DFT results

Within PBE+D3(BJ), α-Bi₂SeO₅ (+1.5% [001] uniaxial strain, lateral dimensions fixed) is found to have a theoretical smallest valence-to-conduction band gap at the same k-point of 2.936 eV. Within PBE+D3(BJ), lithium silver fluoride (LiAgF₄) (space group P2₁/c, monoclinic) (+4.5% [100] uniaxial strain, lateral dimensions fixed) (remark: doubtful) is found to have a hole effective mass (harmonic mean over directions) of 6.945 m₀. Within LDA+U, lead titanium tin oxide (Pb₂TiSnO₆) (space group Pmm2, orthorhombic) ([010]–[001] shear strain: +5.4%) is found to have an effective mass of electrons of 0.52 m₀. In experiments on Al (Fm-3m), the volume is 16.41 Å³/atom (diffraction). aluminum (Al) (space group I-43d, cubic) was studied in DFT (r2SCAN), where its volume equals 17 A^3/atom. Within DFT (PBE), hexagonal tungsten trioxide (space group P6/mmm, hexagonal) (+1% [11-20] uniaxial strain, lateral dimensions fixed) is found to have an average nearest-neighbor distance of 1.922 Å, a min. W–1NN distance of 1.917 Å and a longest W–neighbour distance in the first coordination sphere of 1.935 Å. scandium cadmium indium oxide (ScCdInO₄) (space group R3m, rhombohedral) (+2.4% equibiaxial strain in (0001)) was studied in DFT (PBEsol), where its lattice constant a equals 3.538 Å, its cell length c equals 27.29 Å, its density equals 5.661 g/cm³, its average nearest-neighbor distance equals 2.125 Å, its min. In–1NN distance equals 2.256 Å and its longest In–neighbour distance in the first coordination sphere equals 2.268 Å. ordered InTe₀.₃₇₅Se₀.₃₇₅S₀.₂₅ (space group Pm, monoclinic) was studied in PBE0@PBE, where its theoretical bandgap energy equals 1.6 eV. Within DFT (PBEsol), barium hafnium oxide (Ba₂HfO₄) (space group I4/mmm, tetragonal) (uniaxially strained by -3% along [001]) is found to have a theoretical bandgap energy of 3.3 eV.